At the GAM level, a Sb atom occupying a Zn lattice site (Sb(Zn)) in zinc tungsten oxide (ZnWO4) (P2/c) (1 out of 4) shows a computed largest spacing between adjacent energy levels near the Fermi level of 1.351 eV and a computed HOMO-LUMO energy gap ΔE_HL of 0.055 eV.

At the PET-OMat-S (machine-learned potential) level, V4ZnAlC2 (P-6m2) shows a cell volume per atom of 12.0 Å3/atom.

According to r2SCAN, MgNi2AsO6 (R3) has a N(E) within ~0.4 eV of E_F of 0.223 states/eV per atom, a spin polarization near E_F of 99.68 % and a highest spin moment of any atom of 1.473 μ_B.

At the PBEsol level, a Ge atom occupying a C lattice site (Ge(C)) in HfTa2AlC2 (P63/mmc) (1 out of 16) shows a N(E) within ~0.4 eV of E_F of 0.286 states/eV per atom.

According to r2SCAN, the (0001) face of hcp cobalt metal (P63/mmc) (6.0-Å-thick slab) has a vacuum work function of 5.06 eV. In experiments on it, the work function is 5.1 eV (hcp, (0001) face, 300 K, photoemission).

At the PBEsol+DMFT level, NbMo2Se6 (Cm) shows a highest long-lived on-site d-electron moment in the paramagnetic (PM) phase of 0.161 μ_B, a largest instantaneous d-shell magnetic moment of 1.772 μ_B and a QP mass enhancement of 1.105.

At the r2SCAN level, the (10-10) face of TaIrRh (P63/mmc) (3.8-Å-thick slab) shows a N(E) within ~0.2 eV of E_F of 0.777 states/eV per atom.

According to r2SCAN, a neutral Sb-site vacancy (V(Sb)) (4-fold site) in Ca3Ni2Zn2Sb4 (P-3m1) (33-site supercell, all Δμ = 0 relative to the elemental phases) has a defect formation enthalpy ΔH_f of 1.66 eV.

According to r²SCAN+D3(BJ)-ATM, the (100) surface of Cd4HgTe5 (I-4m2) (6.9 Å film) has an electron affinity χ of 3.82 eV.

At the rVV10 level, a film with its surfaces parallel to the (100) planes of ScMnSi (with a thickness of about 8 Å, orientation given in the ordered crystal's own axes) shows a net magnetization of 0.61 Bohr magnetons per atom.

At the r²SCAN+rVV10 level, the (010) surface of Zr2CoGe2 (C2/m) (3.9 Å film) shows a N(E) within ~0.2 eV of E_F of 0.980 states/eV per atom.

At the HSE06 level, BaTl2W2O8 (R-3m) shows a cell volume per atom of 18.9 Å3/atom.

According to MACE-MPA-0 (machine-learned potential), BaAgO2 (Cmmm) has a cell volume per atom of 17.6 Å3/atom.

According to v2-sregTM, Y4C2Te (P21/m) has a N(E) within ~0.4 eV of E_F of 0.500 states/eV per atom.

At the PBEsol level, the (100) face of VNi2Ga (I4/mmm) (7.8-Å-thick slab) shows a N(E) within ~0.2 eV of E_F of 0.993 states/eV per atom.

According to PBEsol, the (110) face of Fe3Co2Ni3 (P4mm) (3.4-Å-thick slab) has a vacuum work function of 4.75 eV.

At the r2SCAN level, Hf5AlPb2 (I4/mcm) shows an E_f of -0.27 eV atom⁻¹.

According to r2SCAN, the (001) face of Sc2NiAl4Ge2 (I4/mmm) (9.3-Å-thick slab) has a ⟨d_NN⟩ of 2.599 angstrom, a separation of the film's two opposite outermost atomic planes of 6.650 angstrom and a minimum interatomic distance of 2.403 angstrom.

At the PBEsol level, a (0001) film of Ta5Mo2 (about 13 Å thick ({111} on the underlying cubic axes), with V for the outermost Ta) shows a ⟨d_NN⟩ of 2.634 angstrom, a z_max − z_min of the atomic positions of 11.43 angstrom and a first-neighbor distance from a substitutional site to the film's host atoms of 2.468 angstrom.

At the r2SCAN level, SnGePbSi5 (Cm) shows an E_f of 0.20 eV atom⁻¹.

According to PBEsol, Ti4Rh2Pt2CuAg3Al4 (I-42m) has a N(E) within ~0.4 eV of E_F of 0.593 states/eV per atom and a ΔH_mix relative to Ti2RhPtCu2Al2 (P-4m2) and Ti2RhPtAg2Al2 (P-4m2) of 4.359 meV/atom.

At the HSE06 level, the (001) face of Zr2AuC (Cmcm) (9.3-Å-thick slab) (remark: doubtful: it includes the strain energy of another functional's geometry) shows an E_surf of 1.71 J/m².

According to HSE06, the (110) face of Nb4VC5 (C2/m) (8.8-Å-thick slab) (remark: doubtful: it includes the strain energy of another functional's geometry) has an E_surf of 3.24 J/m².

At the r²SCAN-L level, the (100) face of Mg2CdZn2Se5 (I-4m2) (4.1-Å-thick slab) (remark: doubtful: it includes the strain energy of another functional's geometry) shows an E_surf of 0.36 J/m².

According to r2SCAN, the (010) face of Sr2HfBiO6 (P21/c) (6.0-Å-thick slab) has an E_surf of 1.03 J/m².

At the HSE12s level, CuGa2AsTe2 (I-4m2) shows a computed direct band gap of 1.038 eV.

According to r²SCAN+rVV10, a Bi atom occupying a Hf lattice site (Bi(Hf)) (next to 6 Te) in Hf2ZrSeTe5 (P3m1) (1 out of 8) has a N(E) within ~0.4 eV of E_F of 0.227 states/eV per atom.

At the optB88-vdW level, SnGeTe2 (Cmcm) (remark: doubtful: it includes the strain energy of another functional's geometry) shows a ΔH_mix relative to GeTe (I4/mmm) and SnTe (I4/mmm) of 7.145 meV/atom.

According to optPBE-vdW, W substituting for Au in beta-Ti3Au (Pm-3n) (6.25% W) has a N(E) within ~0.4 eV of E_F of 1.237 states/eV per atom.

At the PBEsol level, a Cr atom occupying a Nb lattice site (Cr(Nb)) in niobium diarsenide (NbAs2) (C2/m) (10% Cr doping) (remark: doubtful) shows a net spin magnetization integrated over the cell of 0.416 μ_B and a highest spin moment of any atom of 0.413 μ_B.

According to r²SCAN+D3(BJ)-ATM, an Au atom occupying an Ag lattice site (Au(Ag)) in AgCu5Zn4 (P4/mmm) (1 out of 4) (remark: doubtful) has a N(E) within ~0.4 eV of E_F of 0.224 states/eV per atom.

At the r2SCAN level, F substituting for C (next to 2 Ta and 4 Ti) in TaTi4C5 (I4/m) (1 in 15) shows a lattice parameter a of 6.921 angstrom, a c-axis length of 4.376 angstrom, an average distance from the dopant site to its 6 nearest neighbors of 2.357 angstrom and a volume change per atom of 1.304 %.